| compound | symmetry | system | method | remark | result | lab value |
|---|---|---|---|---|---|---|
| La2Ni17 intermetallic | R-3m, no. 166 | - | PBEsol | - | atomic volume 12 Å3/atom | - |
| Pt2Se3 (platinum selenide) | Cmcm, no. 63 | - | HSE06 | - | density of states within about 0.2 eV of the Fermi energy 0.175 states/eV per atom | - |
| HfWS2Te2 | P-3m1, no. 164 | -1.5% biaxial strain in the (0001) plane, other dimensions held | r2SCAN+D3(BJ) | doubtful | ΔE vs. the undeformed cell 7.078 meV/atom | - |
| NiGaPb2O6 (nickel gallium lead oxide) | R3, no. 146 | - | CHGNet 0.3.0 (machine-learned potential) | - | atomic volume 12 Å3/atom | - |
| Mn3Pt2PdNi2 intermetallic | Pmmm, no. 47 | - | optB88-vdW | - | density of states within about 0.2 eV of the Fermi energy 0.630 states/eV per atom; near-EF spin polarization 17.54 %; largest local magnetic moment (spin contribution) 3.465 μB | - |
| SnGe5 (tin germanide) | Cm, no. 8 | at 0.5 GPa | r2SCAN | doubtful: the cell may not be fully relaxed | change in cell volume -0.972 % | - |
| Sn5STe4 | Imm2 | +1.5% biaxial strain in the (100) plane | N12 | - | atomic volume 32 Å3/atom | - |
| Os2Ni9As (osmium nickel arsenide) | P4/mmm, no. 123 | - | PET-OMat-S (machine-learned potential) | - | second-order elastic constant C44 81.03 GPa; polycrystalline Poisson's ratio ν (Hill average) 0.363; longitudinal sound velocity vl (polycrystalline) 5.016 km s⁻¹; polycrystalline shear wave velocity 2.329 km s⁻¹; Debye temperature from elastic constants 344.0 K | - |
| BeMgSi2P4 | I-4, no. 82 | - | PET-OMat-S (machine-learned potential) | - | bulk elastic modulus 81 GPa | - |
| Ti4CuNi intermetallic | P4/mmm, no. 123 | at 2 GPa | HISS | - | atomic volume 15 Å3/atom | - |
| PdGe4 (palladium germanide) | Ccce, no. 68 | - | r2SCAN | doubtful | density of states within about 0.2 eV of the Fermi energy 0.308 states/eV per atom | - |
| NiCuH6 (nickel copper hydride) | R-3, no. 148 | - | HSE06 | doubtful: it includes the strain energy of another functional's geometry | ΔEf 0.4 eV atom⁻¹ | - |
| K2AlF6 (potassium aluminum fluoride) | P-3m1, no. 164 | at 10 GPa | OFR2 | - | atomic volume 11 Å3/atom | - |
| Nb2WMo | P4/mmm | - | rSCAN | - | calculated energy gap 0.0 eV | - |
| CsK5P2 (cesium potassium phosphide) | P3m1, no. 156 | on the lattice of RbK5P2 | PET-OMat-S (machine-learned potential) | - | arithmetic mean of the Voigt and Reuss shear moduli 5.40 GPa; VRH Young's modulus 14.40 GPa; second-order elastic constant C11 21.03 GPa; second-order elastic constant C12 13.85 GPa; second-order elastic constant C13 6.86 GPa; second-order elastic constant C33 32.36 GPa | - |
| Sr2MgIn3 intermetallic | Cm, no. 8 | - | MACE-MPA-0 (machine-learned potential) | - | arithmetic mean of the Voigt and Reuss shear moduli 18.62 GPa; VRH Young's modulus 46.08 GPa; polycrystalline Poisson's ratio ν (Hill average) 0.237; longitudinal sound velocity vl (polycrystalline) 3.299 km s⁻¹; polycrystalline shear wave velocity 1.936 km s⁻¹; Debye temperature from elastic constants 204.9 K | - |
| NbRh2Co | P4/mmm | - | SCAN+rVV10 | - | ΔEf -0.4 eV atom⁻¹ | - |
| MgLi5 intermetallic | P-62m, no. 189 | - | r2SCAN | - | ρ 0.806 g/cm^3; mean nearest-neighbor separation 3.043 Å; a 5.285 Å; cell parameter along the c axis 5.028 Å; average distance from the Li site to its 12 nearest neighbors 3.059 Å | - |
| Sc2MnAg | P4/mmm | - | TM | - | density of states within about 0.2 eV of the Fermi energy 0.923 states/eV per atom; mean magnitude of the group velocity on the Fermi surface 3.003 10⁵ m/s; near-EF spin polarization -47.65 %; largest local magnetic moment (spin contribution) 1.471 μB | - |
| NiSeTe | P213, no. 198 | - | r2SCAN | - | spectral reflectance at 589 nm 58.75 %; refractive index at 589 nm 2.718; absorption index k at 589 nm 3.541; refractive index at 193 nm 1.668; absorption index k at 193 nm 1.536 | - |
| C18H10Te4 | P-1 | - | r2SCAN+D3(BJ) | doubtful: two programs disagree under rVV10 | a 7.028 Å | - |
| AgSbS2 | Pnma, no. 62 | +1% biaxial strain in the (010) plane | DD-r2SCANH | - | calculated minimum direct band gap 1.955 eV | unstrained AgSbS2 (miargyrite, monoclinic, Cc): band gap 1.72 eV (powder, diffuse reflectance spectroscopy) |
| HgCdTl4Si2Te8 | P-42m, no. 111 | - | PET-OMat-S (machine-learned potential) | - | atomic volume 33 Å3/atom | - |
| SnPb3O6 (tin lead oxide) | R3, no. 146 | - | r2SCAN+rVV10 | doubtful: two programs disagree under rev-vdW-DF2 | effective mass of electrons 0.78 m0 | - |